DFT results

Task: estimate the PBEsol result for delta-Al3Pd2 (space group P-3m1).
Answer: ρ 6.183 g/cc, mean NN distance 2.532 angstrom, lattice parameter a 4.200 angstrom, unit-cell edge length c 5.164 angstrom and Pd-site bond length averaged over the 11 nearest neighbours 2.678 angstrom
As measured, Al3Pd2 (P-3m1) has a density of 6.132 g/cm³ (X-ray) and a = 4.216, c = 5.166 Å (hexagonal, X-ray diffraction).

Task: estimate the r2SCAN result for SnSi11 (tin silicide) (space group C222) (+1.5% biaxial strain in the (001) plane).
Answer: calculated E_g 0.00 eV

Q: What does LDA give for AlIn2P2Sb (space group I4mm)?
A: The N(E) within ~0.2 eV of E_F is 0.330 states/eV per atom.

Task: estimate the PET-MAD-S 1.6 (machine-learned potential) result for Pb3S2Se (space group Immm) (+1.5% uniaxial strain along [100]).
Answer: energy difference ΔE with respect to the unstrained lattice 0.960 meV/atom and uniaxial stress (tension positive) 0.742 GPa

Q: What does PBE give for Ge2HfO8Zr (space group I-4) (at 2.5 GPa)?
A: The lattice parameter a is 4.896 angstrom, the unit-cell edge length c is 10.59 angstrom, the ρ is 7.103 g/cc, the mean NN distance is 1.857 angstrom, the minimum distance from Ge to its nearest neighbors is 1.800 angstrom and the d_max from Ge to its first coordination shell is 1.801 angstrom.

Task: estimate the PBE result for SrZn2Ge2 (strontium zinc germanide) (space group I4/mmm) (-2% uniaxial strain along [100]).
Answer: calculated E_g 0.00 eV
In the lab, unstrained SrZn2Ge2 (I4/mmm) shows a band gap of 0 eV (metallic, no gap).

Q: What does r2SCAN give for SrMgS2 (space group P4/mmm) (on the lattice of SrMgSe2)?
A: The mean NN distance is 2.975 angstrom and the S-site bond length averaged over the 6 nearest neighbours is 2.977 angstrom.

Q: What does PET-OMAD-S (machine-learned potential) give for CHfN2Nb2 (space group P3m1)?
A: The elastic modulus C44 is 181.1 GPa, the Poisson's ratio (Voigt–Reuss–Hill average) is 0.272, the longitudinal wave velocity of the polycrystalline aggregate is 6.687 km/s, the transverse sound velocity v_t of the polycrystalline aggregate is 3.740 km/s and the elastic Debye temperature θ_D is 557.1 K.

Task: estimate the PBE result for ordered Sn0.5Si0.5C (space group P63mc) (-1% uniaxial strain along [0001]).
Answer: mean strain normal to the load axis 0.143 %

Q: What does r2SCAN give for HfLaNaO6Sn (space group I-4)?
A: The lattice parameter a is 5.643 angstrom, the unit-cell edge length c is 8.183 angstrom, the ρ is 7.074 g/cc, the mean NN distance is 2.147 angstrom, the minimum distance from La to its nearest neighbors is 2.466 angstrom and the d_max from La to its first coordination shell is 2.466 angstrom.

Task: estimate the r2SCAN result for Al2AsN (space group P4/mmm) (-4.5% uniaxial strain along [100]).
Answer: V/N 13.2 Å³/atom

Q: What does r2SCAN give for HfZr6RuN8 (hafnium zirconium ruthenium nitride) (space group P2/m)?
A: The V/N is 11.7 Å³/atom.

Task: estimate the SevenNet-0 (machine-learned potential) result for NiAs-type CuSn (at 9 GPa).
Answer: V/N 17.6 Å³/atom
Experimentally, CuSn (P63/mmc) at ambient pressure has a volume of 19.33 Å³/atom (diffraction).

Q: What does LDA give for fluorite-type ScH2 (space group Fm-3m) (+3% biaxial strain in the (001) plane)?
A: The V/N is 8.8 Å³/atom.
In experiments on unstrained ScH2 (Fm-3m), the volume is 9.12 Å³/atom (diffraction).

Task: estimate the PBE result for HfZr2Ti2N5 (space group R3m) (+1.5% biaxial strain in the (0001) plane, other dimensions held).
Answer: calculated E_g 0.00 eV

Q: What does PET-OMat-S (machine-learned potential) give for pre-perovskite lead titanium oxide (space group I4/m) (+3% biaxial strain in the (001) plane)?
A: The V/N is 16.1 Å³/atom.
Experimentally, unstrained PbTiO3 (I4/m) has a volume of 14.65 Å³/atom (293 K, diffraction).